1. tetragonal HfSiO4 (space group No. 119): HSE06@PBE computed band gap 5.85 eV; vs lab value: HfSiO4 (amorphous): band gap = 6.0 eV
2. trigonal InAlAs2(11-20) surface (space group No. 156), 8.3 Å film: HSEsol electron affinity 3.63 eV
3. vacancy-ordered double perovskite Cs2SnCl6: PET-MAD-S 1.6 (machine-learned potential) volume 31.9 Å³/atom; vs lab value: volume = 30.77 Å³/atom (diffraction)
4. tetragonal Y2BiO2 (space group No. 139), V(Y)^× defect, 25-atom cell, from the pure elements: r²SCAN+D3(BJ)-ATM (remark: doubtful: it includes the strain energy of another functional's geometry) defect formation energy 7.94 eV
5. r-BN (space group No. 160), nanosheet, 3 layers: PBE0@PBE computed smallest direct gap 6.518 eV; vs lab value: BN (hexagonal (h-BN), P63/mmc): smallest direct gap = 6.4 eV (film, 300 K, photocurrent spectroscopy)
6. CSi2 (space group P3m1), neutral C vacancy (site 1 of 2), 24-atom cell, C-rich: DFT (PBE) (remark: doubtful: it includes the strain energy of another functional's geometry) defect formation energy 0.85 eV
7. zircon-type ScAsO4 (space group I41/amd): SevenNet-0+D3(BJ) (machine-learned potential) volume 11.7 Å³/atom
8. 4H-ZnS (space group P63mc), Ga substituting for Zn (site 1 of 2), 6.25% Ga: DFT (PBE) lattice constant a 3.863 Å, lattice constant c 12.63 Å, mean distance from the doped site to its 4 nearest neighbours 2.456 Å, change in volume per atom 1.219 %
9. zincblende BP, Si(P) defect, 1 in 27: DFT (PBEsol) lattice constant a 4.525 Å, mean distance from the doped site to its 4 nearest neighbours 2.007 Å, change in volume per atom 0.276 %
10. 3R-MoTe2 (space group R3m), sheet, 2 layers: PBE0@PBE computed band gap 2.03 eV; vs lab value: MoTe2 (phase not stated): optical gap = 1.1 eV (monolayer, A-exciton energy)
11. Sn3S2Se4 (space group C2/m): MACE-MPA-0+D3(BJ) (machine-learned potential) volume 24.3 Å³/atom
12. SnSe2, nanosheet: DFT (PBEsol) computed widest gap near the Fermi level 0.746 eV, computed gap between filled and empty levels 0.746 eV